HSE06@PBE predicts that AlGaPAs (space group Pmc21) (shear strain of +1.2% between the [001] and [010] directions) has a calculated lowest direct bandgap of 2.013 eV.

HSE06@PBE gives HfGeSi2O8 (space group Pmmm) (at 10 GPa) a calculated lowest direct bandgap of 3.790 eV.

HSE06@PBE predicts that In2GaAlS6 (space group R3) (at 2 gigapascals) has a calculated lowest direct bandgap of 1.897 eV.

PBE0 predicts that GeSi7 (space group P-4m2) (biaxial ε_∥ = -2%, (001) plane) has a calculated lowest direct bandgap of 2.064 eV.

HSE06@PBE gives a sheet of WTe2 (remark: doubtful: the step to a band edge, which was taken from another method's bands, may not hold here) a calculated lowest direct bandgap of 1.793 eV.

LDA predicts that ZnLaScO4 (space group I4mm) (remark: doubtful: the gap is so narrow that the bands may be crossed or inverted) has a calculated lowest direct bandgap of 1.357 eV.

LDA gives a free-standing 2D crystal of SnPtS2Se2 a calculated lowest direct bandgap of 1.328 eV.

PBE gives Ba3Ti2ZrO9 (space group Cmmm) (-1.6% biaxial strain in the (001) plane) a calculated lowest direct bandgap of 2.166 eV.

optB88-vdW predicts that Lu2C2O7 (space group C2/m) has a calculated lowest direct bandgap of 4.340 eV.

HSE06@PBE predicts that Sn2HfS6 (space group P-3m1) (-2% biaxial strain in the (0001) plane) has a calculated lowest direct bandgap of 2.496 eV.

HSE06@PBE predicts that C-type Lu2Si2O7 (biaxial ε_∥ = +1%, (001) plane) has a calculated lowest direct bandgap of 6.513 eV. In the lab, unstrained Lu2Si2O7 (C2/m) shows an optical gap of 7.15 eV (10 K, exciton peak in synchrotron VUV luminescence excitation).

PBE gives PbSnS2 (space group P3m1) a calculated lowest direct bandgap of 0.854 eV.

LDA predicts that K3VO4 (space group I-42m) has a calculated lowest direct bandgap of 3.727 eV.

PBE+D2 predicts that ZrTiN2I2 (space group Pmm2) has a calculated lowest direct bandgap of 0.409 eV.

vdW-DF-C09 predicts that Pb3ZrTi2O9 (space group Pmm2) has a calculated lowest direct bandgap of 2.409 eV.

HSE06 gives CdZnSeTe (space group P3m1) (biaxial ε_∥ = -1%, (0001) plane) a calculated lowest direct bandgap of 0.420 eV.